Simulation summary

PbSnSSe in #38, -1% uniaxial strain along [100] by r2SCAN+rVV10 => unit-cell parameter a 4.208 angstrom, b-axis length 4.222 angstrom, c 11.79 angstrom, calculated density 6.926 g/cm^3, mean nearest-neighbor separation 2.699 angstrom, minimum first-shell coordination distance d_min of Se 2.651 angstrom
In-Y-Li compound InY6Li in #187 by DFT-PBE => calculated density 4.632 g/cm^3, mean nearest-neighbor separation 3.390 angstrom, unit-cell parameter a 7.014 angstrom, c 5.512 angstrom, mean distance d_avg of the 12 nearest atoms from the In site 3.449 angstrom
Ga5Al3Se8 in P3m1, -1% biaxial strain in the (0001) plane by r2SCAN+D3(BJ) => ε⊥ (normal to the (0001) plane) 0.530 %
Ru-Co-Ni compound Ru2Co3Ni3 in #115 by DFT-PBE => electronic density of states near the Fermi level (within about 0.2 eV) 1.299 states/eV per atom, spin polarization around the Fermi energy -17.68 %, maximum site-projected spin moment 1.694 μB
indium gallium selenide (In3GaSe4) in #121 by DFT-r2SCAN (remark: without LO-TO splitting) => ω_max(Γ) 254 cm⁻¹
Ti3Al in P63/mmc, +0.5% uniaxial strain along [0001] by DFT-r2SCAN => unit-cell parameter a 5.745 angstrom, c 4.649 angstrom, calculated density 4.264 g/cm^3, mean nearest-neighbor separation 2.816 angstrom, minimum first-shell coordination distance d_min of Ti 2.810 angstrom, d_max from Ti to its first coordination shell 2.934 angstrom [measured: unstrained Ti3Al (P63/mmc): density = 4.2 g/cm³; unstrained Ti3Al (α2, D0_19, P63/mmc): a = 5.782, c = 4.629 Å]
copper indium tin oxide (CuIn2SnO6) in #187, at 20 GPa by DFT-r2SCAN => volume per atom 11.4 Å3/atom
Mg4SnSiO8 in #156, +1.5% uniaxial strain along [0001] by DFT-PBEsol => mean lateral strain ε_lat -0.384 %
cubic scandium sesquioxide in #206, +3.38% shear strain between [001] and [110] by PET-OMAD-S (machine-learned potential) => E(ε) − E(0) 3.573 meV/atom, shear stress τ 2.884 GPa
alpha-SnCN2H5I3 in #38, +3% uniaxial strain along [010] by DFT-r2SCAN => unit-cell parameter a 6.460 angstrom, b-axis length 9.038 angstrom, c 8.922 angstrom, calculated density 3.471 g/cm^3, mean nearest-neighbor separation 1.689 angstrom, minimum first-shell coordination distance d_min of Sn 2.967 angstrom [measured: SnCN2H5I3 (Amm2): a = 6.329, b = 8.955, c = 8.946 Å (340 K, diffraction, on the paper's own axes)]
Rb2Zn3GeAs4 in C222, +1% biaxial strain in the (001) plane by DFT-PBEsol (remark: doubtful) => electronic density of states near the Fermi level (within about 0.2 eV) 0.120 states/eV per atom
Sb2SeTe2, two-dimensional crystal by RPBE => CBM depth below vacuum 4.25 eV
SnGeS2 in #8 by DFT-PBE => lowest zone-centre optic mode frequency (negative when imaginary) 73.09 cm⁻¹
Ga4P3Sb in #38 by DFT-PBE => volume per atom 23.2 Å3/atom
cadmium zinc sulfide (CdZnS2) in #156, +1% biaxial strain in the (0001) plane by PET-OMat-S (machine-learned potential) => volume per atom 23.4 Å3/atom
Nb4AsP3 in #25 by WC (remark: doubtful: it includes the strain energy of another functional's geometry) => ΔEf -1.01 eV per atom
ZnN2H4S in #4 by DFT-PBEsol => ΔEf -0.36 eV per atom
BaSrZr2O6 in Amm2, +1.5% shear strain between [010] and [001] by DFT-PBE => me* 0.58 m_0
TiVCN in #156, on the lattice of TiNbCN by LDA (VWN) => electronic density of states near the Fermi level (within about 0.2 eV) 1.105 states/eV per atom, mean Fermi velocity ⟨vF⟩ 1.796 10⁵ m/s, maximum site-projected spin moment 0.000 μB
cubic SrZrO3 in Pm-3m by HSEsol => calculated Eg^dir 5.199 eV
L12 Pd3Pt by MACE-MPA-0 (machine-learned potential) => polycrystalline longitudinal elastic wave velocity vl 4.245 km/s, speed of sound (shear waves, polycrystal) 2.010 km/s, Debye temperature from elastic wave velocities 270.6 K
WSiAs in P4/nmm by PET-OMAD-S (machine-learned potential) => bulk modulus B 178 GPa
hcp Cu in P63/mmc by DFT (LDA) => electronic density of states near the Fermi level (within about 0.2 eV) 0.320 states/eV per atom, mean Fermi velocity ⟨vF⟩ 10.12 10⁵ m/s
ScB2N3 in #12, on the lattice of AlB2N3 by rVV10 => calculated Eg^dir 1.549 eV